Calculated properties

| crystal | space group | method | volume [Å³ per atom] | experiment |
|---|---|---|---|---|
| Ni2SiO4 | Fd-3m | r2SCAN+U | 9.3 | volume = 9.30 Å³/atom (293 K, diffraction) |